Calculated properties

According to HSE06@PBE, ZnMg5Se6 (Cmmm) has a calculated energy band gap of 1.4 eV.
At the DFT-PBE level, Ba4KSb3O (I4/mcm) (+2% [001] uniaxial strain) shows a mean atomic volume of 38 A^3/atom.
Experiment gives Ti (P63/mmc) a bulk modulus of 105.1 GPa (300 K). According to DFT (LDA), face-centered cubic titanium has an incompressibility of 122 GPa.
When Si (cubic, Fd-3m) is measured, the band gap is 1.12 eV (298 K). According to DFT-HSE06, 4H-Si (P63/mmc) has a calculated energy band gap of 1.5 eV.
According to DFT-PBE, Mg2HgSTe2 (P3m1) has a polycrystalline shear modulus in the Voigt-Reuss-Hill approximation of 13.96 GPa, an isotropic Young's modulus in the Voigt–Reuss–Hill (VRH) scheme of 37.37 GPa, an elastic constant C11 of 60.59 GPa, an elastic constant C12 of 28.67 GPa and an elastic constant C13 of 25.43 GPa.
At the GFN1-xTB (tight binding) level, ordered InP0.5As0.5 (P3m1) shows an incompressibility of 61 GPa.
According to DFT (LDA), LiKTe (P4/nmm) ((001) plane strained biaxially by +3%) has an electron effective mass of 0.24 m_0.
According to DFT-r2SCAN, hcp magnesium (P63/mmc) has a D(E) averaged from about 0.2 eV below to about 0.2 eV above EF of 0.384 states/eV per atom and an average Fermi velocity of 9.350 10⁵ m/s.
At the DFT-PBEsol level, Ti7NbN8 (C2/m) (-1% uniaxial strain along [100]) shows a mean atomic volume of 9 A^3/atom.
At the DFT-PBE level, Hf2N2S (P63/mmc) shows an electron effective mass of 0.44 m_0.
According to DFT-r2SCAN, ScAl3N4 (Cm) (-1% biaxial strain in the (100) plane) (remark: doubtful) has an electron effective mass of 1.02 m_0.
According to DFT-PBEsol, zincblende boron antimonide has a calculated energy band gap of 0.7 eV.
At the DFT-PBE level, TiBaSe2H2 (Pmm2) shows a mean atomic volume of 17 A^3/atom.
According to WC, NiFeGe2 (Pmc21) ((001) plane strained biaxially by -2.25%) has a magnetic moment per atom of 0.3 μB/atom.
As measured, unstrained GaSb (F-43m) has a longitudinal speed of sound of 4.3 km/s, a transverse speed of sound of 2.52 km/s and a Debye temperature of 266 K. At the DFT-PBE level, gallium antimonide (GaSb) (F-43m) (using the GaBi cell parameters) shows a longitudinal sound velocity vl (polycrystalline) of 3.483 km s⁻¹, a polycrystalline transverse sound velocity of 2.269 km s⁻¹ and a θD from the mean sound velocity of 229.6 K.
At the rev-vdW-DF2 level, WTaTe4 (P-6m2) ((0001) plane strained biaxially by -2%) shows a D(E) averaged from about 0.2 eV below to about 0.2 eV above EF of 0.641 states/eV per atom and an average in-plane normal stress (+ tensile, − compressive) of -3.072 GPa.
According to DFT-r2SCAN, β-PbLi (Pm-3m) has an elastic constant C44 of 16.56 GPa, a Poisson's ratio from the Hill-averaged bulk and shear moduli of 0.329, a longitudinal sound velocity vl (polycrystalline) of 2.591 km s⁻¹, a polycrystalline transverse sound velocity of 1.308 km s⁻¹ and a θD from the mean sound velocity of 155.2 K.
According to DFT (LDA), V2Ti3C2N3 (R3m) (strained +1.8% in shear between [0001] and [1-100]) has an average nearest-neighbor distance of 2.046 Å, a shortest bond length from N to its first coordination sphere of 2.038 Å and a first-shell N bond distance (max.) of 2.127 Å.
At the PET-OMAD-S (machine-learned potential) level, Al5ScN6 (R3) shows a mean atomic volume of 11 A^3/atom.
At the DFT-r2SCAN level, AlIn2Sb3 (P3m1) shows a calculated energy band gap of 0.5 eV.
According to DFT-PBE, TaHfC2 (P4/mmm) has a D(E) averaged from about 0.2 eV below to about 0.2 eV above EF of 0.265 states/eV per atom and an average Fermi velocity of 8.081 10⁵ m/s.
In the lab, IrSi (Pnma) at ambient pressure shows a volume of 13.99 Å³/atom (diffraction). According to RPBE, iridium monosilicide (IrSi) (F-43m) (under an applied pressure of 12 GPa) has a mean atomic volume of 18 A^3/atom.
According to DFT-PBE, Sc2S2Se (I-4m2) (remark: doubtful: the cell is unstable against strain in DFT) has an elastic constant C11 of 97.06 GPa, an elastic constant C12 of 36.15 GPa, an elastic constant C13 of 48.65 GPa, an elastic constant C33 of 142.5 GPa and an elastic constant C44 of -3.12 GPa.
Experiment gives PbF2 (Fm-3m) a highest zone-centre phonon of 257 cm⁻¹ (300 K, Raman scattering). According to DFT-PBEsol, orthorhombic lead(II) fluoride (remark: without LO-TO splitting) has a highest phonon wavenumber at q = 0 (without LO–TO splitting) of 349 cm-1.